Simulation summary

At the DFT-HSE06 level, Na3SbS4 (space group P-43m) shows a calculated E_gap of 2.73 eV. At the DFT-PBEsol level, Ba₃Lu₄O₉ (space group R3̄) shows a calculated E_gap of 3.40 eV. When Ba3Lu4O9 (R3) is measured, the band gap is 5.64 eV (powder, diffuse reflectance). At the WC level, MgCuF₄ (space group P2₁/c) shows a calculated E_gap of 0.52 eV. According to DFT (LDA), ordered BiSbS₁.₅Te₁.₅ (space group R3̄m) (+4.5% shear strain between [1-100] and [0001]) has a calculated E_gap of 0.00 eV.